Computed values

formula & symmetry & system & functional & result & experimental value \\
\hline
BaLaCu2Sn2 & P-3m1 & - & DFT-PBEsol & C33 57.95 GPa; C44 25.43 GPa; direction-averaged Drude plasma frequency 2.708 eV; bare in-plane plasma frequency ω$_p$,ab 2.987 eV; free-carrier plasma energy in the c direction 2.037 eV; direction-averaged resistivity scaling figure of merit (ρ$_{0λ}$) 31.14 10⁻¹⁶ Ω m² & - \\
CsH$_2$As & Amm2 & - & DFT (LDA) & direction-averaged optical dielectric constant 4.235; mean long-wavelength refractive index 2.058 & - \\
V$_2$GaInO$_8$ & C2/m & - & SevenNet-l3i5 (machine-learned potential) & lowest zone-centre optic mode frequency (negative when imaginary) 114.8 1/cm & - \\
KAcSe$_2$ & R$\bar{3}$m & (0001) biaxial strain, ε = -1% & DFT-PBEsol & energy difference ΔE with respect to the unstrained lattice 1.478 meV atom⁻¹; average in-plane stress (tensile positive) -0.713 GPa & - \\
TiSiO$_4$ & I$\bar{4}$m2 & - & DFT-PBEsol & static ε$_r$ 14.3 & Ti0.5Si0.5O2 (alloy): static permittivity = 23 (sol-gel film calcined at 600 C, 0.5 kHz to 13 MHz, approximate) \\
Be$_4$Pb$_2$S$_3$Se$_3$ & P3m1 & - & PBEsol+D3(BJ) & calculated bandgap energy 0.00 eV & - \\
PtSb$_2$ & Fm$\bar{3}$m & - & SCAN & volume per atom 23.3 Å³/atom & PtSb2 (Pa-3): volume = 22.28 Å³/atom (diffraction) \\
rhombohedral Al$_4$C$_3$ & R$\bar{3}$m & [11$\bar{2}$0] axis strained uniaxially by -1.2% & PET-OMAD-S (machine-learned potential) & energy difference ΔE with respect to the unstrained lattice 1.292 meV atom⁻¹; uniaxial normal stress (compression negative) -3.049 GPa & - \\
Cs2PbZn2S4 & C2/m & - & DFT-r2SCAN & compression modulus 31 GPa & - \\
L12-ordered CuAu$_3$ & - & [111] axis strained uniaxially by -3% & DFT-r2SCAN & a-axis lattice constant 4.005 Å; D$_{calc}$ 16.93 g/cm3; mean distance to the closest neighbouring atom 2.792 Å; minimum first-shell coordination distance d$_{min}$ of Au 2.792 Å; longest Au bond length in the first coordination shell 2.872 Å; mean lateral strain ε$_{lat}$ 1.253 % & unstrained CuAu3 (Pm-3m): a = 3.965 Å (diffraction) \\
AuIrBa$_2$N & P4/mmm & - & DFT (LDA) & volume per atom 23.1 Å³/atom & - \\
BiLi$_2$Cs & Pmmn & - & SevenNet-0 (machine-learned potential) & volume per atom 33.5 Å³/atom & - \\
MoTi$_3$Si$_2$ & P$\bar{3}$m1 & - & vdW-DF-cx & volume per atom 14.6 Å³/atom & - \\
SrTiPt2In & I-4m2 & on the lattice of SrTiPt2Al & DFT-r2SCAN & density of states within about 0.2 eV of the Fermi energy 0.918 states/eV per atom & - \\
Pt$_3$Mo & Pmmn & - & DFT-r2SCAN & lowest zone-centre optic mode frequency (negative when imaginary) 86.33 1/cm & - \\
Pd4AuSn & C2/m & +1.5% uniaxial strain along [001] & DFT-HSE06 & volume per atom 16.1 Å³/atom & - \\
ZnNaCl$_3$ & R$\bar{3}$ & same cell size and shape as NaMnCl$_3$ & PBEsol+U+SOC & calculated smallest valence-to-conduction band gap at the same k-point 3.968 eV & - \\
Sn$_2$AlPtBa & Imm2 & - & DFT-HSE06 & formation energy from the elements -0.76 eV/atom & - \\
AlBa$_2$Si & Amm2 & - & DFT-PBEsol & volume per atom 32.9 Å³/atom & - \\
Al$_2$Si$_2$S$_5$O & Cm & - & DFT-HSE06 & maximum zone-centre phonon frequency ω$_{max}$ of the modelled cell 756.5 1/cm; alloy formation enthalpy from the P$\bar{3}$1m parent compounds AlSiO$_3$ and AlSiS$_3$ 74.16 meV atom⁻¹ & - \\
WHfVC$_3$ & P$\bar{3}$m1 & - & DFT-PBEsol & C33 563.6 GPa; C44 247.5 GPa; polycrystalline Poisson's ratio ν (Hill average) 0.222; v$_L$ (polycrystal) 7.073 km s⁻¹; speed of sound (shear waves, polycrystal) 4.228 km s⁻¹; Θ$_D$ (elastic) 639.5 K & - \\
CaK$_2$I$_3$Br & Cm & - & DFT-PBEsol & harmonic average of the effective mass of holes over crystal directions 1.259 m_e; G$_H$ 7.51 GPa; aggregate Young's modulus Y (VRH) 19.24 GPa; maximum zone-centre phonon frequency ω$_{max}$ of the modelled cell 189.7 1/cm; alloy formation enthalpy from the C2/m parent compounds K$_2$CaBr$_4$ and K$_2$CaI$_4$ -1.234 meV atom⁻¹; polycrystalline Poisson's ratio ν (Hill average) 0.280 & - \\
MoB & I4$_1$/amd & - & DFT-PBEsol & lowest zone-centre optic mode frequency (negative when imaginary) 164.4 1/cm & - \\
Pt2Ni2AgIrAl6 & I4mm & - & DFT-r2SCAN & volume per atom 13.6 Å³/atom & - \\
Ag$_3$NbMg$_2$ & P4/mmm & - & DFT-r2SCAN & D$_{calc}$ 7.280 g/cm3; mean distance to the closest neighbouring atom 2.877 Å; a-axis lattice constant 2.993 Å; lattice parameter c 11.84 Å; ⟨d$_{NN}$⟩ (Ag site, 12-fold coordination) 2.927 Å & - \\
CaPtGeSi2 & I4mm & - & HSE03 & calculated bandgap energy 0.00 eV & - \\
Zn$_2$NiSr & R3m & same cell size and shape as SrNiCu$_2$ & DFT-r2SCAN & lowest zone-centre optic mode frequency (negative when imaginary) 80.32 1/cm & - \\
YTaAs & I4/mmm & - & HSEsol & C44 83.88 GPa; polycrystalline Poisson's ratio ν (Hill average) 0.260 & - \\
AuAg2In & I4/mmm & - & AM05 & volume per atom 17.8 Å³/atom & - \\
Ti3MoAl2 & P-3m1 & - & DFT-PBEsol & density of states within about 0.2 eV of the Fermi energy 0.448 states/eV per atom; G$_H$ 70.07 GPa; aggregate Young's modulus Y (VRH) 181.3 GPa; C11 257.4 GPa; C12 113.7 GPa; C13 75.75 GPa & - \\
AgCuAl$_2$Te$_4$ & I-42m & - & DFT (LDA) & compression modulus 58 GPa & - \\
TiZrTe$_4$ & P2/m & (100) biaxial strain, ε = -1.2% & rVV10 & energy difference ΔE with respect to the unstrained lattice 2.352 meV atom⁻¹; average in-plane stress (tensile positive) -1.003 GPa & - \\